DFT results

Crystal, Space group, System, expt., Theory, Remark, Result
ordered Sn0.75Si0.25S2, #166, -, -, DFT (LDA), -, volume 21 Å³ per atom
Ni2CuSn, #216, at 4.5 GPa, Ni2CuSn (Fm-3m) at ambient pressure: volume 13.05 Å³/atom (diffraction), r2SCAN+rVV10, -, volume 13 Å³ per atom
Ta2W3CN4, #38, -, -, PET-OMat-S (machine-learned potential), -, lowest optical phonon at the zone centre (negative if imaginary) 77.11 cm⁻¹
ordered Hf0.5Ti1.5N, #38, +1% uniaxial strain along [010], -, DFT (PBEsol), -, longest distance from N to its first shell of neighbours 2.188 Å; mean transverse strain -0.184 %
hexagonal VB2, -, +0.8% uniaxial strain along [1-100], -, PET-OMat-S (machine-learned potential), without LO-TO splitting, highest zone-center phonon frequency 907 cm⁻¹
ordered CoGe0.25Si0.75, #146, +2% biaxial strain in the (10-10) plane, -, DFT (PBEsol), -, "energy relative to the unstrained cell 10.75 meV/atom; mean in-plane stress, positive in tension 7.680 GPa"
ordered Si0.5Ge0.5, #8, -3% uniaxial strain along [100], -, DFT (LDA), -, volume 21 Å³ per atom
SnGeSb4Te8, #12, -, -, DFT (PBE), -, density of states within about 0.4 eV of the Fermi level 0.435 states/eV per atom
Sc2SeTe2, -, "sheet, +1% uniaxial strain in its plane, at right angles to a shortest lattice vector", -, DFT (PBEsol), -, ionization potential 5.4 eV
Pb3Ta2O8, #5, -, -, PET-OMAD-S (machine-learned potential), -, volume 15 Å³ per atom
HfSiO4, #150, -, HfSiO4 (I41/amd): volume 10.73 Å³/atom (diffraction), DFT (LDA), -, volume 20 Å³ per atom
tetragonal GeS2, #122, -, GeS2 (amorphous): bulk modulus 13.5 GPa, vdW-DF-cx, -, bulk modulus 26 GPa